Computed values

According to r2SCAN, BaAuP (space group P-6m2) (+1.5% uniaxial strain along [0001]) has a cell length a of 4.402 angstrom, a lattice constant c of 13.92 angstrom, a mass density of 7.788 g/cc, an average nearest-neighbor distance ⟨dNN⟩ of 2.840 angstrom, a minimum first-shell distance around P of 2.542 angstrom and a longest P–neighbour distance in the first coordination sphere of 2.542 angstrom.
According to PBEsol, BiSbTe3 (space group Cc, #9) has a cell length a of 11.20 angstrom, a unit-cell edge length b of 7.813 angstrom, a lattice constant c of 7.755 angstrom, a mass density of 7.370 g/cc, an average nearest-neighbor distance ⟨dNN⟩ of 2.938 angstrom and a ∠(a, c) of the conventional cell of 108.6 °.
According to r2SCAN, Ti8Ge (space group I4/mmm, #139) (uniaxial [110] strain of +2%) has a cell length a of 8.800 angstrom, a lattice constant c of 3.915 angstrom, a mass density of 4.993 g/cc, an average nearest-neighbor distance ⟨dNN⟩ of 2.820 angstrom, a minimum first-shell distance around Ge of 2.800 angstrom and a longest Ge–neighbour distance in the first coordination sphere of 2.921 angstrom.
At the r2SCAN level, CsRbCu2F6 (space group I422) (at 4 GPa) (remark: doubtful) shows a cell length a of 5.939 angstrom, a lattice constant c of 7.891 angstrom, an average nearest-neighbor distance ⟨dNN⟩ of 2.098 angstrom, a minimum first-shell distance around Cu of 1.875 angstrom and a longest Cu–neighbour distance in the first coordination sphere of 1.973 angstrom.
According to HSE06, K3Ag3SbAs (space group R3m) (at 1.5 GPa) has a cell length a of 6.031 angstrom, a lattice constant c of 21.80 angstrom, a mass density of 4.626 g/cc, an average nearest-neighbor distance ⟨dNN⟩ of 2.926 angstrom, a minimum first-shell distance around K of 3.278 angstrom and a longest K–neighbour distance in the first coordination sphere of 4.143 angstrom.
At the r2SCAN level, HfRh5 (space group Cmmm, #65) (ε_biax = +1% in the (001) plane) shows a cell length a of 3.907 angstrom, a unit-cell edge length b of 11.86 angstrom, a lattice constant c of 3.829 angstrom, a mass density of 12.97 g/cc, an average nearest-neighbor distance ⟨dNN⟩ of 2.710 angstrom and a minimum first-shell distance around Hf of 2.735 angstrom.
Experimentally, C16H4F10N4 (P-1) has a = 4.881, b = 7.116, c = 10.683 Å (single crystal, 100 K, single-crystal X-ray diffraction, on the paper's own axes). According to r2SCAN+D3(BJ), C16H4F10N4 (space group P-1, #2) has a cell length a of 4.844 angstrom, a unit-cell edge length b of 7.044 angstrom, a lattice constant c of 10.62 angstrom, a mass density of 2.043 g/cc, an average nearest-neighbor distance ⟨dNN⟩ of 1.281 angstrom and a minimum first-shell distance around H of 1.081 angstrom.
In the lab, BaTi2O5 (monoclinic, C2) at ambient pressure shows a density of 5.2 g/cm³ (single crystal). According to r2SCAN, barium dititanate (space group C2/m, #12) (under 12 GPa pressure) has a cell length a of 16.62 angstrom, a unit-cell edge length b of 3.847 angstrom, a lattice constant c of 9.123 angstrom, a mass density of 5.493 g/cc, an average nearest-neighbor distance ⟨dNN⟩ of 1.949 angstrom and a minimum first-shell distance around O of 1.721 angstrom.
Measurements on Mn3Ga (D0_19, P63/mmc) find a = 5.31, c = 4.358 Å (sputtered film on Ru (0001)). Measurements on Mn3Ga (tetragonal, I4/mmm) at ambient pressure find a density of 7184 kg/m³, or 7.184 g/cm³ (300 K, from X-ray cell). According to PBEsol, Mn3Ga (space group P63/mmc, #194) (under 2 GPa pressure) (remark: not the ground state) has a cell length a of 5.047 angstrom, a lattice constant c of 4.078 angstrom, a mass density of 8.657 g/cc, an average nearest-neighbor distance ⟨dNN⟩ of 2.443 angstrom, a minimum first-shell distance around Mn of 2.416 angstrom and a longest Mn–neighbour distance in the first coordination sphere of 2.631 angstrom.
According to r2SCAN, BaCa2Sn (space group Cmcm, #63) has a cell length a of 5.169 angstrom, a unit-cell edge length b of 13.58 angstrom, a lattice constant c of 9.122 angstrom, a mass density of 3.487 g/cc and an average nearest-neighbor distance ⟨dNN⟩ of 3.384 angstrom.
At the r2SCAN+D3(BJ) level, C16H6Cl2N4 (space group P21/c) (at 3 GPa) shows a cell length a of 3.462 angstrom, a unit-cell edge length b of 18.38 angstrom, a lattice constant c of 8.853 angstrom, a mass density of 1.988 g/cc, an average nearest-neighbor distance ⟨dNN⟩ of 1.250 angstrom and a minimum first-shell distance around C of 1.079 angstrom.
According to r2SCAN, Sc2Ru4GaIn (space group P4/mmm, #123) has a cell length a of 4.461 angstrom, a lattice constant c of 6.305 angstrom, a mass density of 8.985 g/cc and an average nearest-neighbor distance ⟨dNN⟩ of 2.705 angstrom.
At the r2SCAN level, In3Ga5As8 (space group R3m, #160) (under 2 GPa pressure) shows a cell length a of 4.082 angstrom, a lattice constant c of 80.38 angstrom, a mass density of 5.549 g/cc, an average nearest-neighbor distance ⟨dNN⟩ of 2.469 angstrom, a minimum first-shell distance around Ga of 2.422 angstrom and a longest Ga–neighbour distance in the first coordination sphere of 2.478 angstrom.
According to PBEsol, LaMnSiN (space group P4/nmm, #129) (uniaxial [001] strain of -2.4%) has a cell length a of 3.800 angstrom, a lattice constant c of 8.354 angstrom, a mass density of 6.495 g/cc, an average nearest-neighbor distance ⟨dNN⟩ of 2.066 angstrom, a minimum first-shell distance around Si of 1.770 angstrom and a longest Si–neighbour distance in the first coordination sphere of 1.770 angstrom.
According to r2SCAN, Ti6In2N (space group P4/mmm) has a cell length a of 4.173 angstrom, a lattice constant c of 8.347 angstrom, a mass density of 6.065 g/cc and an average nearest-neighbor distance ⟨dNN⟩ of 2.473 angstrom.
According to r2SCAN, V9MoW (space group Cm) (at 4.5 GPa) has a cell length a of 12.40 angstrom, a unit-cell edge length b of 4.261 angstrom, a lattice constant c of 6.478 angstrom, a mass density of 8.282 g/cc, an average nearest-neighbor distance ⟨dNN⟩ of 2.537 angstrom and a minimum first-shell distance around W of 2.529 angstrom.
At the r2SCAN level, In4SnSe8 (space group R3m, #160) (uniaxial [1-100] strain of +1.5%) shows a cell length a of 8.037 angstrom, a lattice constant c of 19.43 angstrom, a mass density of 5.611 g/cc, an average nearest-neighbor distance ⟨dNN⟩ of 2.650 angstrom, a minimum first-shell distance around Sn of 2.650 angstrom and a longest Sn–neighbour distance in the first coordination sphere of 2.874 angstrom.
At the r2SCAN level, Mn2TiS4 (space group Cm, #8) (ε_biax = -0.8% in the (001) plane) shows a cell length a of 13.07 angstrom, a unit-cell edge length b of 3.510 angstrom, a lattice constant c of 6.283 angstrom, a mass density of 3.684 g/cc, an average nearest-neighbor distance ⟨dNN⟩ of 2.452 angstrom and a minimum first-shell distance around S of 2.393 angstrom.
According to PBEsol, Nb3Mn5Co3Zn (space group P3m1, #156) (uniaxial [0001] strain of +1.5%) has a cell length a of 4.678 angstrom, a lattice constant c of 7.792 angstrom, a mass density of 8.947 g/cc, an average nearest-neighbor distance ⟨dNN⟩ of 2.442 angstrom, a minimum first-shell distance around Zn of 2.737 angstrom and a longest Zn–neighbour distance in the first coordination sphere of 2.857 angstrom.
According to HSE06+D3, C9H5N (space group P-1, #2) has a cell length a of 3.897 angstrom, a unit-cell edge length b of 8.874 angstrom, a lattice constant c of 10.23 angstrom, a mass density of 1.229 g/cc and an average nearest-neighbor distance ⟨dNN⟩ of 1.146 angstrom.
According to r2SCAN, MoZrCSi (space group R3m, #160) (under 3 GPa pressure) has a cell length a of 3.251 angstrom, a lattice constant c of 18.77 angstrom, a mass density of 6.590 g/cc, an average nearest-neighbor distance ⟨dNN⟩ of 2.293 angstrom and a Zr-site bond length averaged over the 3 nearest neighbours of 2.275 angstrom.
According to r2SCAN, Pd6MnNiS8 (space group P2/m, #10) (uniaxial [100] strain of +0.5%) has a cell length a of 6.418 angstrom, a unit-cell edge length b of 6.601 angstrom, a lattice constant c of 6.513 angstrom, a mass density of 6.075 g/cc, an average nearest-neighbor distance ⟨dNN⟩ of 2.307 angstrom and a minimum first-shell distance around Ni of 2.208 angstrom.
At the r2SCAN level, Co2Ag3Al2 (space group C2/m, #12) shows a cell length a of 8.969 angstrom, a unit-cell edge length b of 2.848 angstrom, a lattice constant c of 7.815 angstrom, a mass density of 8.245 g/cc, an average nearest-neighbor distance ⟨dNN⟩ of 2.515 angstrom and a ∠(a, c) of the conventional cell of 91.60 °.
According to HSE06+D3, FeN3O3Br (space group P63mc, #186) has a cell length a of 7.377 angstrom, a lattice constant c of 6.244 angstrom, a mass density of 2.548 g/cc, an average nearest-neighbor distance ⟨dNN⟩ of 1.365 angstrom, a minimum first-shell distance around Fe of 1.652 angstrom and a longest Fe–neighbour distance in the first coordination sphere of 1.652 angstrom.
At the r2SCAN level, LaPtGa2 (space group Cmmm, #65) (ε_biax = -4.5% in the (010) plane) shows a cell length a of 4.106 angstrom, a unit-cell edge length b of 18.93 angstrom, a lattice constant c of 4.123 angstrom, a mass density of 9.809 g/cc, an average nearest-neighbor distance ⟨dNN⟩ of 2.671 angstrom and a minimum first-shell distance around Pt of 2.524 angstrom.
According to PBEsol, Cu3PS4 (space group P-43m) has a cell length a of 5.116 angstrom, a mass density of 4.339 g/cc and an average nearest-neighbor distance ⟨dNN⟩ of 2.164 angstrom.
At the r2SCAN level, Nb4GaC3 (space group P63/mmc) (-1.6% biaxial strain in the (0001) plane) shows a cell length a of 3.103 angstrom, a lattice constant c of 24.25 angstrom, a mass density of 7.844 g/cc, an average nearest-neighbor distance ⟨dNN⟩ of 2.266 angstrom, a minimum first-shell distance around Nb of 2.151 angstrom and a longest Nb–neighbour distance in the first coordination sphere of 2.242 angstrom.
Experimentally, unstrained YCoGa5 (HoCoGa5-type tetragonal, P4/mmm) has a = 4.213, c = 6.793 Å (single crystal, 296 K, single-crystal X-ray diffraction). At the r2SCAN level, YCoGa5 (space group P4/mmm) (+2.25% biaxial strain in the (001) plane) shows a cell length a of 4.278 angstrom, a lattice constant c of 6.672 angstrom, a mass density of 6.752 g/cc, an average nearest-neighbor distance ⟨dNN⟩ of 2.624 angstrom, a minimum first-shell distance around Y of 2.983 angstrom and a longest Y–neighbour distance in the first coordination sphere of 3.025 angstrom.
Experiment gives C6H2B2Cl2O4 (P-1) a = 4.411, b = 6.761, c = 7.515 Å (100 K, diffraction, on the paper's own axes). At the r2SCAN+D3(BJ) level, C6H2B2Cl2O4 (space group P-1, #2) shows a cell length a of 4.372 angstrom, a unit-cell edge length b of 6.745 angstrom, a lattice constant c of 7.474 angstrom, a mass density of 1.871 g/cc and an average nearest-neighbor distance ⟨dNN⟩ of 1.348 angstrom.
According to HSE06, Cd6S5Te (space group R3) (-0.5% uniaxial strain along [1-100]) has a cell length a of 7.331 angstrom, a lattice constant c of 20.77 angstrom, a mass density of 4.941 g/cc, an average nearest-neighbor distance ⟨dNN⟩ of 2.572 angstrom, a minimum first-shell distance around Cd of 2.534 angstrom and a longest Cd–neighbour distance in the first coordination sphere of 2.788 angstrom.
According to HSE06, RbAg2AuS2 (space group C2/m, #12) (C2/m configuration, 67% heteroatomic pairs) has a cell length a of 10.58 angstrom, a unit-cell edge length b of 5.881 angstrom, a lattice constant c of 5.967 angstrom, a mass density of 5.029 g/cc and an average nearest-neighbor distance ⟨dNN⟩ of 2.571 angstrom.
At the r2SCAN level, FeCoNi6B4 (space group Amm2, #38) (under 8 GPa pressure) shows a cell length a of 4.128 angstrom, a unit-cell edge length b of 7.042 angstrom, a lattice constant c of 6.935 angstrom, a mass density of 8.404 g/cc, an average nearest-neighbor distance ⟨dNN⟩ of 2.081 angstrom and a minimum first-shell distance around B of 2.024 angstrom.